C18H8B2N4S4 (P-1): theory against experiment

Volume. Calculations give 12.45 Å³/atom with r2SCAN+rVV10. Experiment gives 13.07 Å³/atom (173 K, diffraction).